DFT results

formula, symmetry, case, experiment, functional, remark, result
Bi2SmO4Cl, No. 123, "silicon substituting for bismuth, 1 in 8", -, GGA-PBEsol, -, a-axis lattice constant 3.850 Å; unit cell dimension c 8.884 Å; average nearest-neighbor distance at the 4-coordinate dopant site 1.712 Å; relative variation of the volume per atom -1.406 %
Pt5Ag3, Cmmm, -, -, r²SCAN, "doubtful: the k-mesh, or the interpolation on it, may be too coarse", a-axis lattice constant 7.801 Å; unit cell dimension b 8.149 Å; unit cell dimension c 3.996 Å
NbIr7, Fm-3m, "Ni substituting for Ir (next to 12 Ir), 1 in 28", -, r²SCAN, -, a-axis lattice constant 7.730 Å; average nearest-neighbor distance at the 12-coordinate dopant site 2.739 Å; relative variation of the volume per atom -0.562 %
Ga2TeS, -, "Cd substituting for Ga (next to 1 Ga and 3 Te) in a sheet, 1 in 18", -, r²SCAN, -, a-axis lattice constant 3.825 Å; thickness between the outermost atoms 5.117 Å; average nearest-neighbor distance at the 4-coordinate dopant site 2.738 Å; ΔA_atom/A_atom -1.503 %
ZrMnCuS4, No. 74, -, -, r²SCAN, -, a-axis lattice constant 7.267 Å; unit cell dimension b 7.303 Å; unit cell dimension c 10.14 Å
BaLaO, P4/nmm, -, -, r²SCAN, -, a-axis lattice constant 4.208 Å; unit cell dimension c 13.68 Å
ZnCd5Te6, No. 146, "arsenic substituting for tellurium (site 4 of 4), 1 in 12", -, r²SCAN, -, a-axis lattice constant 7.853 Å; unit cell dimension c 22.52 Å; average nearest-neighbor distance at the 4-coordinate dopant site 2.590 Å; relative variation of the volume per atom -1.910 %
CuKTe, No. 187, -, -, HSE, -, a-axis lattice constant 4.470 Å; unit cell dimension c 5.114 Å; ρ_calc 4.320 g/cc; average distance from each atom to its closest neighbor 2.932 Å; minimum nearest-neighbour distance 2.581 Å
Ni3CdCs4F12, No. 166, -, "a = 6.21, c = 30 Å (diffraction)", r²SCAN, -, a-axis lattice constant 6.202 Å; unit cell dimension c 29.95 Å
Mo3Zr3N4, No. 155, "tantalum substituting for zirconium, 1 in 12", -, r²SCAN, -, a-axis lattice constant 5.282 Å; unit cell dimension c 15.68 Å; average nearest-neighbor distance at the 4-coordinate dopant site 2.207 Å; relative variation of the volume per atom -0.617 %
ordered W1.5Mo1.5Al, No. 25, "vanadium substituting for tungsten (site 1 of 2), 1 in 12", -, r²SCAN, -, a-axis lattice constant 4.925 Å; unit cell dimension b 4.993 Å; unit cell dimension c 4.935 Å; average nearest-neighbor distance at the 14-coordinate dopant site 2.865 Å; relative variation of the volume per atom -0.512 %
InCu4Mg, No. 216, "iron substituting for copper, 1 in 16", -, r²SCAN, -, a-axis lattice constant 7.000 Å; average nearest-neighbor distance at the 6-coordinate dopant site 2.471 Å; relative variation of the volume per atom 0.599 %
scheelite HfGeO4, -, "copper substituting for germanium, 1 in 4", -, HSE, -, a-axis lattice constant 4.871 Å; unit cell dimension c 10.45 Å; average nearest-neighbor distance at the 4-coordinate dopant site 1.852 Å; relative variation of the volume per atom 0.186 %
Al3NiPtRu, No. 99, -, -, r²SCAN, -, a-axis lattice constant 3.031 Å; unit cell dimension c 8.575 Å; ρ_calc 9.187 g/cc; average distance from each atom to its closest neighbor 2.544 Å; minimum nearest-neighbour distance 2.503 Å
CaGeTe2, Pm, "Al substituting for Ge, 1 in 8", -, r²SCAN, -, a-axis lattice constant 4.527 Å; unit cell dimension b 4.344 Å; unit cell dimension c 6.356 Å; average nearest-neighbor distance at the 3-coordinate dopant site 2.738 Å; relative variation of the volume per atom -0.078 %
Ga2Ca3Ge4, No. 12, "indium substituting for germanium (next to 1 Ga and 2 Ge), 1 in 12", -, r²SCAN, -, a-axis lattice constant 11.95 Å; unit cell dimension b 4.102 Å; unit cell dimension c 8.792 Å; average nearest-neighbor distance at the 3-coordinate dopant site 2.680 Å; relative variation of the volume per atom 1.669 %
AlAgO2, No. 33, "niobium substituting for aluminum, 1 in 8", -, r²SCAN, -, a-axis lattice constant 5.404 Å; unit cell dimension b 6.853 Å; unit cell dimension c 5.713 Å; average nearest-neighbor distance at the 4-coordinate dopant site 1.895 Å; relative variation of the volume per atom 3.863 %
Mg2Cd2ZnS5, Imm2, "As substituting for S (site 5 of 5), 1 in 15", -, r²SCAN, -, a-axis lattice constant 3.966 Å; unit cell dimension b 4.053 Å; unit cell dimension c 28.97 Å; average nearest-neighbor distance at the 4-coordinate dopant site 2.599 Å; relative variation of the volume per atom 1.033 %
PtCo2Fe9, No. 123, "manganese substituting for cobalt, 1 in 4", -, GGA-PBEsol, -, a-axis lattice constant 4.006 Å; unit cell dimension c 8.578 Å; average nearest-neighbor distance at the 8-coordinate dopant site 2.420 Å; relative variation of the volume per atom -0.593 %
WNb2TaS8, No. 187, "phosphorus substituting for sulfur (site 3 of 4), 1 in 32", -, r2SCAN+D3(BJ), "doubtful: the cells may differ in a second way, such as a distortion that only some of them made, so their differences needn't come from the stated change", a-axis lattice constant 3.292 Å; average nearest-neighbor distance at the 3-coordinate dopant site 2.439 Å; relative variation of the volume per atom 0.055 %
BaMn3O6, C2/m, "C substituting for O (site 6 of 7), 1 in 24", -, r²SCAN, not the ground state, a-axis lattice constant 20.80 Å; unit cell dimension b 3.946 Å; unit cell dimension c 5.664 Å; average nearest-neighbor distance at the 4-coordinate dopant site 1.946 Å; relative variation of the volume per atom -0.519 %
In2CdO4, No. 141, "strontium substituting for cadmium, 1 in 4", -, r²SCAN, -, a-axis lattice constant 6.551 Å; unit cell dimension c 9.280 Å; average nearest-neighbor distance at the 4-coordinate dopant site 2.328 Å; relative variation of the volume per atom 2.269 %
Ca2Nb2O7, Fd-3m, "In substituting for Ca, 1 in 8", -, r²SCAN, -, a-axis lattice constant 10.42 Å; average nearest-neighbor distance at the 2-coordinate dopant site 2.030 Å; relative variation of the volume per atom -0.345 %
Ti5Te4, I4/m, -, "a = 10.164, c = 3.772 Å (tetragonal)", GGA-PBEsol, -, a-axis lattice constant 10.08 Å; unit cell dimension c 3.659 Å
In5Al3As8, Cm, "Zn substituting for Al (site 2 of 3), 1 in 6", -, r²SCAN, -, a-axis lattice constant 27.61 Å; unit cell dimension b 4.178 Å; unit cell dimension c 7.284 Å; average nearest-neighbor distance at the 4-coordinate dopant site 2.471 Å; relative variation of the volume per atom -0.182 %
ThCr2Si2-type BaRu2As2, I4/mmm, "Cr substituting for Ru, 10% Cr", -, GGA-PBEsol, -, a-axis lattice constant 4.120 Å; unit cell dimension c 12.21 Å; average nearest-neighbor distance at the 4-coordinate dopant site 2.427 Å; relative variation of the volume per atom 0.088 %
As2Se3, C2/m, "Ti substituting for As (6-fold site), 12.5% Ti", -, r2SCAN+rVV10, -, a-axis lattice constant 13.60 Å; unit cell dimension b 3.736 Å; unit cell dimension c 9.471 Å; average nearest-neighbor distance at the 6-coordinate dopant site 2.617 Å; relative variation of the volume per atom -0.729 %
RhAsTe, No. 198, -, "RhAsTe (pyrite type, Pa-3): density 8.66 g/cm³ (298 K, X-ray density)", GGA-PBEsol, -, a-axis lattice constant 6.150 Å; ρ_calc 8.721 g/cc; average distance from each atom to its closest neighbor 2.534 Å; minimum nearest-neighbour distance 2.493 Å
CdAg2GeS4, No. 31, "beryllium substituting for germanium, 1 in 4", -, r²SCAN, -, a-axis lattice constant 7.644 Å; unit cell dimension b 7.098 Å; unit cell dimension c 6.617 Å; average nearest-neighbor distance at the 4-coordinate dopant site 2.096 Å; relative variation of the volume per atom -2.393 %
MoTa3Si2C6, No. 156, -, -, r²SCAN, -, a-axis lattice constant 3.229 Å; unit cell dimension c 16.76 Å
WY3O7, No. 20, "selenium substituting for oxygen (site 2 of 5), 1 in 28", -, r²SCAN, -, a-axis lattice constant 7.340 Å; unit cell dimension b 10.59 Å; unit cell dimension c 7.553 Å; average nearest-neighbor distance at the 2-coordinate dopant site 2.459 Å; relative variation of the volume per atom 0.743 %
InCo2Nb2, No. 127, -, -, r²SCAN, -, a-axis lattice constant 7.029 Å; unit cell dimension c 3.069 Å; ρ_calc 9.164 g/cc; average distance from each atom to its closest neighbor 2.580 Å; minimum nearest-neighbour distance 2.508 Å